ordered Mo$_{0.5}$W$_{0.5}$Ni$_{2}$Si$_{3}$ (Pm, No. 6)
functional: BLYP
ΔH$_{f}$: -0.2 eV/atom

Ti$_{4}$CrWGa$_{4}$ (P4/m, No. 83)
functional: AM05
net magnetization: 0.3 μ_B/atom

Ga4Al2AsSb5 (C2), (100) surface, 19.2 Å film
functional: r2SCAN
electron affinity (EA): 4.1 eV

ordered Ba$_{0.5}$Sr$_{0.5}$ (P$\bar{3}$m1, No. 164), (10$\bar{1}$0) slab, t$_{film}$ = 14.7 Å
functional: PET-OMAD-S (machine-learned potential)
surface energy per unit area: 0.3 J/m^2

La2Pd3AgP4 (P-4m2), neutral Pd-on-Ag antisite, 40-atom cell, from the pure elements
functional: HSE06
remark: doubtful: it includes the strain energy of another functional's geometry
ΔE$_{f}$: -1.2 eV

Pt$_{2}$Si$_{3}$ (P6$_{3}$/mmc, No. 194), Si-site Bi (6-fold site), doped with 4.17% bismuth
functional: r2SCAN+SOC
density of states within about 0.4 eV of the Fermi energy: 0.290 states/eV per atom

Mg2Y3CrS8 (R-3m), As substituting for S (next to 1 Mg and 3 Y), 1 in 16
functional: PBEsol
remark: doubtful: the moment doesn't fit the electron count, so bands are partly filled on this k-mesh
total spin magnetic moment of the cell: 5.222 Bohr magnetons
maximum local spin moment: 2.805 Bohr magnetons

IrAl$_{2}$ (Cmcm, No. 63)
functional: r2SCAN
average volume per atom: 15 Å³ per atom

Ga$_{2}$B$_{5}$N$_{6}$P (R3m, No. 160), N-site C (site 1 of 6), doped with 16.7% carbon
functional: r2SCAN+SOC
density of states within about 0.4 eV of the Fermi energy: 0.112 states/eV per atom

K$_{4}$CdBi$_{2}$ (R$\bar{3}$m, No. 166), neutral Bi vacancy defect, supercell size: 28 atoms
functional: LDA
remark: doubtful
total spin magnetic moment of the cell: 0.000 Bohr magnetons
maximum local spin moment: 0.000 Bohr magnetons

Lu$_{2}$C$_{3}$N$_{6}$ (R32, No. 155)
functional: HSE06
cell parameter a: 6.277 angstrom
length of lattice vector c: 14.88 angstrom
experiment: a = 6.273, c = 14.681 Å (293 K, diffraction)

Hf2TiSe4Te2, neutral Te vacancy (next to 1 Hf and 2 Ti) in a sheet, 27-atom cell, from the pure elements
functional: MS-PBEl
remark: doubtful: it includes the strain energy of another functional's geometry
ΔE$_{f}$: 1.7 eV

In6GaP7 (Imm2), Si substituting for In (site 3 of 3), 1 in 12
functional: r2SCAN+SOC
computed widest gap in the density of states around E$_{F}$: 1.042 eV
computed highest occupied to lowest unoccupied eigenvalue gap: 0.000 eV

Ba$_{2}$CN$_{2}$Br$_{2}$ (C2/m, No. 12), (010) slab, t$_{film}$ = 4.6 Å
functional: PBEsol
electron affinity (EA): 1.9 eV

SrPb2Te3 (P-3m1), (11-20) surface, 9.2 Å film
functional: sX-LDA
remark: doubtful: it includes the strain energy of another functional's geometry
surface energy per unit area: 0.5 J/m^2

TaRu3Co2Al4 (Amm2), (010) surface, 6.3 Å film
functional: HSE06
remark: doubtful
net magnetization: 0.2 μ_B/atom